Simulation summary

With HSE06 hybrid DFT, we obtain for Na5Ge2 (space group R-3m) a computed band gap of 0.00 eV.

Calculations on rhombohedral BaSrNBr (space group R3m) with DSH yield a computed band gap of 3.33 eV.

With HSE06+D3(BJ), we obtain for 3R-MoSe2 (uniaxially strained by -0.75% along [11-20]) a computed band gap of 1.39 eV. In the lab, MoSe2 (R3m) shows an optical gap of 1.54 eV (nanostructure, 1 layer, photoluminescence).

Calculations on rhombohedral MgCN2 (space group R-3m) (-1% isotropic strain within the (11-20) plane) with DFT (PBEsol) yield a computed band gap of 3.68 eV.

With HSE03, we obtain for trigonal InAl2P3 (space group P3m1) a computed band gap of 1.77 eV.

With HISS, we obtain for trigonal In3BN3P (space group P3m1) (under biaxial strain of +2% in the (11-20) plane, other dimensions fixed) a computed band gap of 0.38 eV.

With PBE0-1/3, we obtain for hexagonal ordered InGa0.5Al0.5O3 (space group P-6m2) (at 10 gigapascals) a computed band gap of 5.42 eV.

With SCAN, we obtain for rhombohedral Mg3TiRh4 (space group R-3m) a computed band gap of 0.00 eV.

With r2SCAN meta-GGA, we obtain for tetragonal ordered Zr0.5Ti0.5NiGe2 (space group P4mm) (at 10 gigapascals) a computed band gap of 0.00 eV.

Calculations on tetragonal MnCo5Ni2 (space group I4/mmm) with WC yield a computed band gap of 0.00 eV.

With r2SCAN meta-GGA, we obtain for Au2TiAl (space group Fm-3m) (on the lattice of Zr2TiAl) a computed band gap of 0.00 eV.

With BLYP, we obtain for orthorhombic BiSbOS2 (space group Ima2) (keeping the YBiOS2 lattice) a computed band gap of 1.17 eV.

With revTPSS, we obtain for trigonal CsZnInBr6 (space group P312) a computed band gap of 3.09 eV.

With HSE06 hybrid DFT, we obtain for Zr2Pt2SnSi (space group R3m) a computed band gap of 1.44 eV.

With revTPSS, we obtain for monoclinic In2Ge2ScGaSe6 (space group C2) a computed band gap of 0.00 eV.

Calculations on PdNiGe (space group P4/nmm) (+1% uniaxial strain along [001], other dimensions held) with HSE06 hybrid DFT yield a computed band gap of 0.00 eV.